DFT results

When Mn6AlSi (No. 123) is calculated with r²SCAN, the ρ is 6.30 g cm⁻³, the signed distance to the hull of all other phases (positive above) is 1 meV per atom, the cohesive energy is 3.69 eV per atom and the N(EF) is 0.55 per eV per atom.
When Rb2SnO2 (No. 19) is calculated with HSEsol, the optical permittivity ε_opt is 3.49, the lowest optical phonon frequency at Γ is 31 cm^-1 and the maximum phonon frequency ω_max at Γ (with NAC) is 651 cm^-1.
When zircon-type ScVO4 (100) is calculated with r²SCAN, the IP is 7.88 eV.
We ran G₀W₀@r²SCAN on orthorhombic Y2TiO5 and found that its onset of fast impact ionization (II) by conduction electrons in one-shot GW is 9.41 eV, its calculated G0W0 band gap used for the impact ionization rates is 5.78 eV, its onset of fast hole impact ionization (II) in one-shot GW is 15.7 eV and its G0W0 electron lifetime at 15 eV above the CBM is 1.06 fs.
When ZnGeAsP (No. 9) (temperature: 300, bands: hse06, carriers: holes, doping: 19) is calculated with AMSET without the carriers' screening of phonons (r²SCAN's bands fitted to HSE06's, with spin-orbit coupling), the hole mobility at 300 K (AMSET) is 593 cm² V⁻¹ s⁻¹, the AMSET-calculated p-type mobility at 300 K along the axis with the second-highest mobility is 486 cm² V⁻¹ s⁻¹, the Fröhlich scattering fraction for holes in the impurity-free crystal at 300 K is 90 %, the polar optical phonon scattering rate of holes in the pure crystal at 300 K is 7.1 per ps, the AMSET-calculated mobility at 300 K for a hole concentration of 10¹⁹ cm⁻³ is 167 cm² V⁻¹ s⁻¹ and the hole conductivity σp from AMSET (10¹⁹ holes/cm³, 300 K) is 268 S/cm.
When Mg6GaGe2 (No. 71) is calculated with GGA-PBEsol, the shear modulus is 35 GPa and the Young's modulus is 85 GPa.
When Mg2Ni3Zn (P63/mmc) is calculated with r²SCAN, the V/N is 13.4 A^3/atom.
When TiSnO4 (Cmmm) is calculated with HSE, the optical permittivity ε_opt is 4.76, the lowest optical phonon frequency at Γ is -106 cm^-1 and the maximum phonon frequency ω_max at Γ (with NAC) is 821 cm^-1.
When YPd2In (10-13) (No. 194) is calculated with r²SCAN, the work function Φ is 3.73 eV.
When the (100) surface of Pd8Te (I4/mmm) is calculated with r²SCAN, the work function Φ is 4.80 eV.
We ran r²SCAN on In6TeO12 (No. 148) and found that its B0 is 171 GPa.
When Nd6Zn5 (No. 139) (wavelength: 633, thickness: 10) is calculated with GGA-PBEsol, the lowest plasma energy Ep over electric-field directions is 1.51 eV, the ratio of the two largest principal plasma energies (smaller/larger) is 1, the reflectance at 633 nm is 60 %, the plasmonic FOM (−Re ε/Im ε) at 633 nm is 0.21, the CIELAB L* is 81 and the colour coordinate a* is 0.00.
When MoAlSi (No. 107) is calculated with r²SCAN+rVV10, from the optical spectrum, the free-carrier plasma energy is 3.47 eV.
When LiMgIrSn (F-43m) is calculated with r²SCAN, the V/N is 16.2 A^3/atom.
As measured, TiSi2 (Fddd) has a plasma energy of 4.2 eV (optical). When C54 TiSi2 (Fddd) (spin-orbit: if heavy) is calculated with r²SCAN, the phonon-limited resistivity at 300 K along the most conductive direction (r2SCAN, with any spin-orbit correction) is 10.32 μΩ cm, the r2SCAN electrical resistivity anisotropy ratio (max/min, including any SOC correction) is 1.13, the electrical resistivity due to phonon scattering at 77 K in the Ziman approximation, using r2SCAN with any correction for spin-orbit interaction is 0.73 μΩ cm, the temperature coefficient of the phonon-limited resistivity at 300 K (r2SCAN, with any spin-orbit correction) is 0.424 % per K, the electron momentum relaxation time at 300 K (Drude model) is 15.5 fs and the Drude plasma frequency calculated with r2SCAN is 5.32 eV.
When Ba8Ti3Nb4O24 (No. 156) is calculated with r²SCAN, the formation energy from the elements is -3.27 eV per atom.
We ran r²SCAN on BiCdO3 (No. 146) and found that its κL along a at 300 K (BTE, r2SCAN) is 3.09 W/m-K, its b-axis lattice thermal conductivity at 300 K from the Boltzmann transport equation with r2SCAN is 3.09 W/m-K, its r2SCAN BTE lattice thermal conductivity along c at 300 K is 2.27 W/m-K, its κ-weighted median phonon MFP (r2SCAN, BTE, 300 K) is 43.5 nm, its direction-averaged phonon thermal conductivity of the isotopically pure crystal at 300 K from the Boltzmann transport equation with r2SCAN is 2.82 W/m-K and its fractional four-phonon contribution to the inverse lifetime of heat-carrying phonons at 300 K from Boltzmann transport theory at the r2SCAN level is 7.2 %.
When Cu3AsSe2S2 (101) (No. 5) is calculated with r²SCAN, the surface energy σ is 0.30 J/m2.
Measurements on Y2Si2O7 (C2/m) find a thermal conductivity of 6.3 W/(m K) (polycrystal, 295 K, steady-state thermoreflectance). When γ-Y2Si2O7 is calculated with Boltzmann equation in r²SCAN, the fraction of the phonon thermal conductivity carried by interband tunneling at 300 K (r2SCAN BTE) is 6.47 %, the lattice thermal conductivity anisotropy ratio κ_max/κ_min at 300 K (BTE, r2SCAN) is 1.23, the κ_lat along the lowest-conductivity axis (T = 300 K, r²SCAN) is 5.33 W/m-K, the mean relative spectral width of the phonon modes at 300 K from Boltzmann transport theory at the r²SCAN level is 1.78 % and the isotropic average of the lattice thermal conductivity tensor at 300 K (Boltzmann transport, r2SCAN meta-GGA) is 5.87 W/m-K.
We ran r²SCAN on orthorhombic Bi2SiO5 (No. 36) and found that its κL along the highest-κ direction at 300 K (r2SCAN, BTE) is 3.22 W/m-K.
In the lab, Bi2O3 (P-421c) shows a volume of 16.88 Å³/atom (diffraction). We ran r²SCAN+rVV10 on β-Bi2O3 and found that its V/N is 16.8 A^3/atom.
We ran HSE06, of the electrons alone, at long wavelengths on Lu3CuO6 (No. 2) and found that its optical refractive index is 2.156 and its double refraction is 0.392.
We ran strained cells' levels (r²SCAN, without spin-orbit coupling) on ordered InSb0.5P0.5 (No. 122) and found that its DP constant for holes is 1.6 eV.
We ran r²SCAN+rVV10 on Ti4MoC4N (No. 166) and found that its formation energy from the elements is -1.04 eV per atom.
In the lab, Co (P63/mmc) shows a shear modulus of 76.532 GPa. In the lab, Co (hcp, P63/mmc) shows a Young's modulus of 211 GPa. We ran r²SCAN on Co (No. 213) and found that its shear modulus is 74 GPa and its Young's modulus is 198 GPa.
When V3Re2Ge (No. 194) is calculated with r²SCAN, the net magnetization is 0.00 μB/atom.
When Y2ZnS4 (Pnma) is calculated with r²SCAN, the B0 is 70 GPa.
We ran Meep, on r²SCAN on MnFe4Ga (No. 2) and found that its extinction ratio of the wire grid at 193 nm is 19.5 dB and its wire grid polarizer transmission (193 nm) is 27 %.
When wurtzite-derived orthorhombic ZnSnN2 (No. 33) is calculated with the Wannier-Mott model (on r²SCAN's masses and permittivity) (remark: by the Wannier-Mott model), the calculated exciton binding energy included in the optical gap is 0.01 eV.
We ran r²SCAN on KHg12 (No. 204) and found that its net magnetization is 0.00 μB/atom.
When PbZrO4 (No. 88) is calculated with HSE, the calculated smallest direct band-gap energy Eg,dir is 3.03 eV.
We ran r²SCAN on Hf5C4N (No. 12) and found that its formation energy from the elements is -1.32 eV per atom.